LDA predicts that HfCdBr6 (No. 146) has a direction-averaged hole mass mh (harmonic mean) of 0.697 m0.

WC gives diamond cubic tin a mean atomic volume of 35 Å3/atom. In the lab, it shows a volume of 34.19 Å³/atom (diffraction).

PET-OMat-S (machine-learned potential) gives Pd4GeSi3 (No. 6) a G_VRH of 48.51 GPa and a Young's modulus E in the Hill approximation of 130.1 GPa.

r2SCAN gives RhRu (No. 166) a cell parameter a of 2.675 Å, a lattice constant c of 13.22 Å, a ρ of 12.40 g/cm3, an average nearest-neighbor distance of 2.675 Å, a shortest Ru nearest-neighbour distance of 2.675 Å and a largest Ru–ligand distance in the first coordination shell of 2.691 Å.

LDA gives orthorhombic ZnSiN2 (Pna21) (at 10 GPa) (remark: doubtful) a direction-averaged hole mass mh (harmonic mean) of 1.105 m0.

PBE predicts that KSbS2 (No. 15) (under +2.25% shear between [001] and [010]) has a calculated E_gap of 1.6 eV. Experiment gives unstrained KSbS2 (C2/c) a band gap of 1.67 eV (polycrystal, 300 K, database entry flagged as not calculated).

PBEsol gives NbBiK2O6 (No. 25) (remark: without LO-TO splitting) a maximum zone-center phonon frequency (no LO-TO splitting) of 684 cm^-1.

r2SCAN predicts that chalcopyrite silver aluminum selenide (at a pressure of 3 GPa) has a calculated E_gap of 1.8 eV. Experimentally, AgAlSe2 (chalcopyrite, I-42d) at ambient pressure has a band gap of 2.55 eV.

r²SCAN+D3(BJ) predicts that Mo4Se3Te5 (No. 6) has a shortest Se nearest-neighbour distance of 2.519 Å and a largest Se–ligand distance in the first coordination shell of 2.682 Å.

LAK gives Cd4Se3S (No. 221) a calculated lowest direct bandgap of 1.035 eV.

PBE+D3(BJ) predicts that wurtzite indium arsenide has a mean atomic volume of 29 Å3/atom. Measurements on InAs (F-43m) find a volume of 27.79 Å³/atom (diffraction).

PBE gives B2 MgAg (Pm-3m) (+1.5% biaxial strain in the (001) plane) a lowest optical-branch frequency at the BZ center (negative for an imaginary mode) of 189.0 cm^-1.

WC gives Pt2GeSi (No. 31) an average DOS within approximately ±0.2 eV of the Fermi level of 0.251 states/eV per atom.

r2SCAN predicts that Sc2BeP2Te (No. 187) (at the lattice parameters of BeSc2P2Se) has a lowest optical-branch frequency at the BZ center (negative for an imaginary mode) of 71.21 cm^-1.

PBE0@PBE gives WMoS4 (No. 187) (under biaxial strain of -1% in the (0001) plane) a calculated E_gap of 2.0 eV. When unstrained WMoS4 (alloy, P63/mmc) is measured, the band gap is 1.4 eV (photoluminescence at ambient conditions).

rSCAN gives Ta2AsP (No. 44) (under biaxial strain of -1% in the (001) plane) an average DOS within approximately ±0.2 eV of the Fermi level of 0.119 states/eV per atom, an E_strain of 4.125 meV per atom and a mean in-plane normal stress in the tension-positive convention of -3.910 GPa.

LDA predicts that SnVS4 (No. 10) (-1.6% strain applied along the [001] axis) has an average DOS within approximately ±0.2 eV of the Fermi level of 0.439 states/eV per atom, a spin polarization around the Fermi energy of 40.30 %, a maximum local spin moment of 0.744 Bohr magnetons, an E_strain of 2.025 meV per atom and an axial stress under uniaxial loading (tensile positive) of -2.233 GPa.

PBEsol gives Mn4LiNaS8 (No. 216) (under biaxial strain of -0.5% in the (110) plane) a mean atomic volume of 17 Å3/atom.

LDA predicts that Cu2La (No. 191) has a formation enthalpy of -0.2 eV per atom.

PBE+D3(BJ) gives ReMo3S6Se2 (No. 156) an average DOS within approximately ±0.4 eV of the Fermi level of 0.249 states/eV per atom.

PET-OMat-S (machine-learned potential) gives AuCu3-type In3Sc (No. 221) (-2.4% strain applied along the [111] axis) (remark: without LO-TO splitting) a maximum zone-center phonon frequency (no LO-TO splitting) of 186 cm^-1.

PBEsol gives CuFeSr2O6 (No. 225) a formation enthalpy of -1.8 eV per atom.

PBE predicts that In7Nb (No. 229) has a ρ of 7.698 g/cm3, an average nearest-neighbor distance of 3.155 Å, a cell parameter a of 7.286 Å and an average In-site bond length (8 nearest neighbors) of 3.155 Å.

PBE predicts that SiO2 (silica) (No. 180) (+1% strain applied along the [1-100] axis) (remark: doubtful) has a direction-averaged hole mass mh (harmonic mean) of 3.098 m0.